Computed values

CrPt2Ni2 in C2/m by SevenNet-0 (machine-learned potential) (remark: not the ground state; without LO-TO splitting) => highest Γ-point phonon frequency 239 cm-1
Cd2MgSe2Te in Immm, on the lattice of Pb2MgSe2Te by PBEsol => softest optical mode frequency at q = 0 (negative if unstable) -75.10 cm-1
trigonal MoPt$_{2}$Au$_{2}$ in P$\bar{3}$m1 by PBEsol => electronic density of states near the Fermi level (within about 0.2 eV) 0.865 states/eV per atom
orthorhombic MgZnSSe in Pmm2, at 1 GPa by WC => calculated band gap E$_{g}$ 1.97 eV
rock salt MgS by r²SCAN => calculated band gap E$_{g}$ 3.45 eV
SnSe2 in R-3m by r2SCAN+rVV10 => mean atomic volume 26.8 Å³/atom [observed: SnSe2 (P-3m1): volume = 25.73 Å³/atom (diffraction)]
trigonal Ta$_{2}$ZrV$_{2}$N$_{5}$ in P3m1 by TM => calculated band gap E$_{g}$ 0.00 eV
tetragonal Ba$_{2}$Zn$_{2}$BiSbF$_{2}$ in P4mm by LDA => mean atomic volume 22.9 Å³/atom
cubic PtAg$_{3}$ in Pm$\bar{3}$m by WC => mean carrier speed at the Fermi energy 8.277 10⁵ m/s
PtPdSi4 in P4/mmm, at 15 GPa by r2SCAN+SOC => mean atomic volume 14.7 Å³/atom
CaPtNiSi2 in I-4m2 by r²SCAN => E$_{form}$ -0.82 eV per atom
cubic BaCaAuP in F$\bar{4}$3m by mTASK => average electron effective mass 0.20 m₀
BaAg2Te2 in P-3m1 by PBEsol => mean atomic volume 29.7 Å³/atom
tetragonal Ca$_{2}$Ag in I4/mmm by r²SCAN => in-plane ρλ product 13.36 10⁻¹⁶ Ω m², ρλ along the c-axis 13.67 10⁻¹⁶ Ω m²
rhombohedral CuTlO$_{2}$ in R$\bar{3}$m by HISS (remark: doubtful) => calculated direct band gap 1.736 eV
cubic Sr$_{2}$AuAs in Fm$\bar{3}$m, on the lattice of Ca2AuAs by optB88-vdW (remark: without LO-TO splitting) => highest Γ-point phonon frequency 163 cm-1
3R-CuInO$_{2}$ by PET-OMAD-S (machine-learned potential) => mean atomic volume 13.7 Å³/atom [observed: volume = 13.60 Å³/atom (diffraction)]
orthorhombic Cd$_{2}$Hg$_{2}$ZnTe$_{5}$ in Imm2 by r²SCAN => E$_{form}$ -0.41 eV per atom
rhombohedral Au$_{2}$SnSb in R$\bar{3}$m, -0.75% biaxial strain in the (11-20) plane by rMS-RPBEl => electronic density of states near the Fermi level (within about 0.2 eV) 0.452 states/eV per atom, mean carrier speed at the Fermi energy 10.25 10⁵ m/s
orthorhombic BaAlGaSe$_{4}$ in Ama2, -3% uniaxial strain along [001] by r²SCAN => static dielectric constant κ 8.7
orthorhombic VCr$_{3}$B$_{2}$ in Fmm2, +1.6% uniaxial strain along [001] by r2SCAN+rVV10 => mean atomic volume 9.6 Å³/atom
Y3RuZn2 in P4/mmm by SevenNet-l3i5 (machine-learned potential) => E$_{form}$ -0.42 eV per atom
rhombohedral TlSe$_{3}$Cl in R3m by PBEsol => E$_{form}$ -0.06 eV per atom
hexagonal La$_{3}$CdAl$_{3}$Ge$_{2}$ in P$\bar{6}$2m by HSE06 => mean atomic volume 23.8 Å³/atom
trigonal Ti$_{2}$C in P$\bar{3}$m1 by PBEsol => ab-plane electron-phonon resistivity at room temperature 17.77 μΩ cm, phonon-induced electrical resistivity in the c direction at room temperature 38.32 μΩ cm, electron-phonon coupling strength λ 0.243, mean free path l$_{e}$ of conduction electrons at room temperature 7.243 nm
trigonal Pb$_{2}$Zn$_{2}$S$_{3}$Te in P3m1 by PBEsol => mean atomic volume 27.3 Å³/atom
3R-WS2 in R3m by MACE-MPA-0+D3(BJ) (machine-learned potential) => mean atomic volume 17.7 Å³/atom [observed: volume = 17.74 Å³/atom (diffraction)]
tetragonal LaMo$_{2}$Sn$_{2}$C in P4/mmm by r2SCAN+SOC => calculated band gap E$_{g}$ 0.00 eV
tetragonal LaC$_{2}$ in I4/mmm, on the lattice of EuC2 by SevenNet-0 (machine-learned potential) (remark: without LO-TO splitting) => highest Γ-point phonon frequency 1677 cm-1
CaCu2C2 in Fddd by MACE-MPA-0 (machine-learned potential) => mean atomic volume 12.5 Å³/atom
monoclinic BaMgTe$_{2}$ in Cm by HSE06 => calculated band gap E$_{g}$ 2.12 eV
cubic La$_{4}$O in Pm$\bar{3}$m by BEEF-vdW => E$_{form}$ -1.15 eV per atom